| Formula | Symmetry | System | Functional | Volume [Å³/atom] | expt. |
|---|---|---|---|---|---|
| DyAgCu4 | F-43m | -2% biaxial strain in the (111) plane | PET-OMat-S (machine-learned potential) | 14.8 | - |
| MoVNb3C5 | Cm | - | PET-OMat-S (machine-learned potential) | 10.8 | - |
| KTlO | C2/m | +0.8% uniaxial strain along [100] | N12 | 23.9 | unstrained KTlO (C2/m): volume 23.41 Å³/atom (diffraction) |
| NbMnO3 | R-3c | in the ferromagnetic phase | DFT-r2SCAN | 11.6 | - |
| ZrTiS4 | P2/m | -3% biaxial strain in the (100) plane | r2SCAN+D3(BJ) | 19.9 | - |
| C10H8I2N2Pt | C2/c | under 1.5 GPa | HSE06+D3 | 12.0 | C10H8I2N2Pt (C2/c) at ambient pressure: volume 13.24 Å³/atom (295 K, diffraction) |
| zinc-blende cadmium(II) selenide | F-43m | +1.5% strain applied along the [111] axis | DFT-r2SCAN | 29.1 | unstrained CdSe (P63mc): volume 28.05 Å³/atom (diffraction) |
| AlFe5Ti6 | Immm | under 12 GPa | DFT-PBEsol | 12.2 | - |
| LiNaPb2Cl6 | R3 | R3 order with 38% unlike pairs | DFT-HSE06 | 27.8 | - |
| In2Ir2Ca | I4/mmm | +3% strain applied along the [001] axis | DFT-PBEsol | 21.2 | - |
| Nb2Ti3V4 | P-3m1 | - | DFT-HSE06 | 15.5 | - |
| Pb5Se4Te | R3m | - | PET-MAD-S 1.6 (machine-learned potential) | 40.4 | - |